Simulation summary

We ran PBEsol on monoclinic Sc5InO9 (Cm, No. 8) and found that its formation energy per atom is -3.2 eV atom⁻¹.
When neutral V_{As} in monoclinic Ni2PAs (C2/m, No. 12) (supercell size: 32 atoms) is calculated with PBEsol, the mean outward relaxation of the nearest neighbours around the defect is 0.138 Å and the largest displacement of a host atom is 0.183 Å.
We ran PBE on a (10-10)-cut slab of Ti (thickness ≈ 14 Å) and found that its calculated band-gap energy is 0.0 eV.
We ran rVV10 on Pd and found that its density of states within about 0.2 eV of the Fermi energy is 2.159 states/eV per atom and its avg. Fermi velocity vF is 2.828 10⁵ m/s.
We ran PBE+D3(BJ) on a 2D sheet of trigonal VAsBr (P3m1, No. 156) (1 monolayer) and found that its formation energy per atom is -0.2 eV atom⁻¹.
When monoclinic Ge2Sb2Te5 (Cm, No. 8) is calculated with r2SCAN, the a-axis lattice constant is 13.59 Å, the unit-cell parameter b is 6.083 Å, the unit-cell edge length c is 9.589 Å, the theoretical density is 5.958 g/cm^3, the mean nearest-neighbour distance is 2.816 Å and the ∠(a, c) of the conventional cell is 133.8 deg. Experiment gives Ge2Sb2Te5 (trigonal, P-3m1) a density of 6.441 g/cm³ (X-ray density).
We ran rev-vdW-DF2 on P_{Se} in trigonal Mo2SeTe3 (P3m1, No. 156) (1 out of 4) and found that its a-axis lattice constant is 3.481 Å, its unit-cell edge length c is 13.57 Å, its average distance from the dopant site to its 3 nearest neighbors is 2.426 Å and its ΔV_atom/V_atom is -1.297 %.
When the (10-11) surface of C (R-3) (3.9 Å film, hydrogen-capped) is calculated with HSE06@PBE, the calculated band-gap energy is 4.5 eV. Experimentally, bulk C (diamond, Fd-3m) has a band gap of 5.5 eV.
We ran HSE06@PBE on a cubic HfNF(110) slab (F-43m, No. 216) (slab thickness = 5.4 Å) and found that its calculated band-gap energy is 4.0 eV.
We ran PBEsol on a cubic K(001) slab (Im-3m, No. 229) (slab thickness = 5.2 Å) (remark: doubtful) and found that its mean nearest-neighbour distance is 4.575 Å, its film thickness (nucleus to nucleus) is 2.750 Å and its minimum interatomic distance is 4.575 Å.
We ran PBE on a (11-20)-cut slab of Ni2AsI (slab thickness of about 8 Å, indexed in the ordered cell, I atoms nearest the surface replaced with Cl) and found that its mean nearest-neighbour distance is 2.339 Å, its thickness between the outermost atoms is 7.310 Å and its dNN between a substituted site and the rest of the film is 2.247 Å.
We ran PBE on an orthorhombic WMoSi4(100) slab (Cmmm, No. 65) (slab thickness = 6.8 Å) and found that its mean nearest-neighbour distance is 2.558 Å, its film thickness (nucleus to nucleus) is 4.604 Å and its minimum interatomic distance is 2.525 Å.
When an orthorhombic W2MoSi6(001) slab (C222, No. 21) (slab thickness = 6.6 Å) is calculated with PET-MAD-S 1.6 (machine-learned potential), the surface energy is 2.0 J/m².
When wurtzite CdSe (P63mc) is calculated with PBE+D3(BJ), the calculated minimum vertical band gap is 0.594 eV. When CdSe (P63mc) is measured, the band gap is 1.75 eV (wurtzite, 300 K).
We ran PBE on an anti-NiAs-type NbN(10-10) slab (slab thickness = 10.3 Å) and found that its surface energy is 2.2 J/m².
We ran PBE+D3 on a neutral Al vacancy in GaAlN2 (C222) (under -1.5% of biaxial strain in the (110) plane ({100} on the underlying cubic axes), 32-atom cell) and found that its total spin magnetic moment of the cell is 3 Bohr magnetons and its maximum site-projected spin moment is 0.690 Bohr magnetons.
We ran HSEsol on orthorhombic Ba2SrHf3O9 (Cmmm, No. 65) and found that its calculated band-gap energy is 5.1 eV.
We ran rev-vdW-DF2 on a neutral S vacancy (next to 1 Mo and 2 W) in WMoS4 (Pmma) (24-atom cell, from the pure elements) and found that its defect formation energy is 3.4 eV.
When InGa3SbP3 (R3m) is calculated with PBE, the bulk modulus B0 is 61 GPa.
When monoclinic Sc2In3Al3N8 (Cm, No. 8) is calculated with PBE, the a-axis lattice constant is 12.40 Å, the unit-cell parameter b is 3.373 Å and the unit-cell edge length c is 11.73 Å.
When orthorhombic Ta2AsP (Imm2, No. 44) is calculated with LDA, the density of states within about 0.4 eV of the Fermi energy is 0.208 states/eV per atom.
We ran LDA on a rocksalt ScN(001) slab (slab thickness = 20.3 Å) and found that its electron work function is 3.9 eV.
We ran PBEsol on triclinic Zn4Sn4SbP7 (P1, No. 1) and found that its me* is 0.05 m0.
We ran SevenNet-l3i5 (machine-learned potential) on a cubic Au3Zn(111) slab (Pm-3m, No. 221) (slab thickness = 11.6 Å) and found that its surface energy is 0.6 J/m².